Computed values

In the lab, Co2Si (Pnma) shows a formation enthalpy of -123 kJ/mol (powder, 298 K, Knudsen effusion mass spectrometry). According to MACE-MPA-0 (machine-learned potential), Co2Si (Pnma) has a formation energy of -0.46 eV per atom.

According to GGA-PBEsol, AlN4Sc2Y (R3m) has a lattice constant a of 3.175 Å, a lattice constant c of 30.87 Å, a density of 4.839 g/cm³, a mean distance to the nearest neighbour of 2.215 Å and a mean distance from Sc to its 6 nearest neighbours of 2.241 Å.

According to r²SCAN, the (11-20) surface of AgTaO3 (R-3c) (8.2 Å film) has an ionization potential of 5.95 eV.

According to GGA-PBEsol, the (010) surface plane of AlCu2O4Sc (C2/m) (4.5-Å-thick slab) has an ionization potential of 4.38 eV.

According to HSE06@PBE, the (010) surface of InAlP2 (Pmc21) (6.9 Å film) (remark: doubtful: the step to a band edge, which was taken from another method's bands, may not hold here) has an electron affinity of 3.58 eV.

At the DFT-LDA level, Al3In2N9Sc3Y (P31m) (remark: doubtful: it includes the strain energy of another functional's geometry) shows an energy of mixing from ScInAlN3 and ScYAlN3 in the P3m1 structure of -15.32 meV/atom.

At the r²SCAN level, La12AlGaAs2 (I4/mmm) (remark: doubtful: it includes the strain energy of another functional's geometry) shows a formation energy of -0.46 eV per atom.

According to GGA-PBEsol, Cu substituting for Co in B2 CoFe (Pm-3m) (1 in 16) has a substitution energy of 0.67 eV.

According to GGA-PBE, the (11-20) surface plane of Li2NbO6Ta (R-3) (5.2-Å-thick slab) has a distance between the film's outermost nuclei of 4.782 Å.

In the lab, ZrO2 (monoclinic, P21/c) shows a mean surface energy of 1.9 J/m² (surface enthalpy, derived from experimental data). According to SevenNet-l3i5 (machine-learned potential), the (001) surface plane of monoclinic zirconia (P21/c) (7.8-Å-thick slab) has a surface energy of 1.12 J/m².

According to SevenNet-l3i5 (machine-learned potential), the (100) surface of PdNiSi2 (Pmn21) (6.8 Å film) has a surface energy of 1.43 J/m².

At the MS2 level, the (110) surface plane of Se4SnZr (Imma) (5.4-Å-thick slab) shows an ionization potential of 5.88 eV.

At the HSE06@PBE level, the (110) surface plane of diamond cubic silicon (Fd-3m) (9.6-Å-thick slab passivated with hydrogen) shows an ionization potential of 5.06 eV.

At the PW91 level, the (100) surface of TiTaSi4 (Pmma) (7.1 Å film) shows a work function of 4.31 eV.

At the PBE0@PBE level, a neutral nitrogen interstitial (N_{i}) in AlB2N3 (Cmc21) (48-atom simulation cell) shows a calculated widest gap near the Fermi level of 3.047 eV, a calculated gap between filled and empty levels of 3.005 eV, a net spin moment of the cell of 1 μB and a largest spin moment on one atom of 0.245 μB.

Measurements on BAsO4 (I-4) find a volume of 11.26 Å³/atom (diffraction). According to r²SCAN, cristobalite-type boron arsenate has a volume of 11.4 Å³ per atom.